Calculations on Ni5S in C2/m with r2SCAN meta-GGA yield a lowest q = 0 optical phonon frequency ν_opt (minus sign if imaginary) of -117.1 cm⁻¹.

Calculations on LuSb2O4Cl in P4/mmm with r2SCAN+SOC yield an average electron effective mass of 0.27 m_0.

Calculations on C40H60N2O6 in P-1 (at 1 GPa) with HSE06+D3(BJ) yield a computed band gap of 1.72 eV. Experiment gives C40H60N2O6 (P-1) an optical gap of 1.91 eV (film, optical absorption).

Calculations on Ti2MnCoSb2 in R3m with DFT-LDA yield a magnetic moment per atom of 0.33 μ_B/atom.

Calculations on Cs2KAg3O6 in C2/m with DSH yield a computed lowest direct bandgap of 3.163 eV.

Calculations on AlN in F-43m (at 3 GPa) with evGW0@r2SCAN yield a computed lowest direct bandgap of 6.591 eV. When AlN (F-43m) is measured, the smallest direct gap is 5.93 eV (film, spectroscopic ellipsometry).

Calculations on ZnAl2Se4 in R-3m with r2SCAN-L yield a hole conductivity effective mass (directional harmonic mean) of 0.742 m_0.

Calculations on FePd in Pm-3m with DFT (PBEsol) (remark: not the ground state) yield a V/N of 13.6 Å^3/atom.

Calculations on MoCo2Al in Fm-3m (spins up-down-up-down) with WC yield a largest local magnetic moment (spin contribution) of 0.891 μB and a relative energy vs. the run started with all spins parallel of 39.40 meV per Co atom.

Calculations on Sc2Co9Ga in P4/mmm with HISS yield a computed band gap of 0.00 eV.

Calculations on ordered Ga0.5Al0.5S in P-6m2 with vdW-DF-C09 yield a V/N of 21.3 Å^3/atom.

With PET-OMat-S (machine-learned potential), we obtain for NbWCo6 in P-3m1 a lowest q = 0 optical phonon frequency ν_opt (minus sign if imaginary) of 102.2 cm⁻¹.